| compound | symmetry | case | measured | theory | result |
|---|---|---|---|---|---|
| AlB2-type CrB2 | P6/mmm | - | ordered moment = 0.5 μB (hexagonal C32 (AlB2-type), single crystal, for Cr, neutron scattering) | DFT (LDA) | density of states within about 0.2 eV of the Fermi level 0.878 states/eV per atom; mean Fermi velocity 2.825 10⁵ m/s; spin polarisation near the Fermi level 32.55 %; largest spin moment on one atom 0.276 μB |
| GaB3P2Sb2 | Amm2 | - | - | optPBE-vdW | density of states within about 0.2 eV of the Fermi level 0.129 states/eV per atom |
| TaS2 | Fmm2 | fixed TaSe2 cell | - | HSE12 | density of states within about 0.2 eV of the Fermi level 0.644 states/eV per atom; mean Fermi velocity 3.161 10⁵ m/s |
| CaZr4N5 | I4/m | - | - | LDA (VWN) | density of states within about 0.2 eV of the Fermi level 0.263 states/eV per atom |
| CaMn2P2 | I4/mmm | - | CaMn2P2 (P-3m1): ordered moment = 4.2 μB (single crystal, for Mn, 6 K, single-crystal neutron diffraction) | DFT (LDA) | density of states within about 0.2 eV of the Fermi level 0.785 states/eV per atom; spin polarisation near the Fermi level -27.46 %; largest spin moment on one atom 0.884 μB |
| Pd2In3 | P-3m1 | +2.4% biaxial strain in the (0001) plane | - | TASK | density of states within about 0.2 eV of the Fermi level 0.271 states/eV per atom |
| SnSbSe2 | P21/m | -1.5% biaxial strain in the (001) plane, other dimensions held | - | DFT-r2SCAN | density of states within about 0.2 eV of the Fermi level 0.182 states/eV per atom; energy relative to the unstrained cell 2.866 meV/atom; mean in-plane stress, positive in tension -1.000 GPa |
| Hg2CuTi-type Mn2CoGe | - | -2.25% (001) biaxial strain | - | DFT-PBEsol | density of states within about 0.2 eV of the Fermi level 0.783 states/eV per atom; mean Fermi velocity 1.268 10⁵ m/s; spin polarisation near the Fermi level 90.97 %; largest spin moment on one atom 2.574 μB; magnetocrystalline anisotropy (positive for an easy axis) 0.035 meV/atom; magnetocrystalline anisotropy per volume (positive for an easy axis) 0.503 MJ/m³ |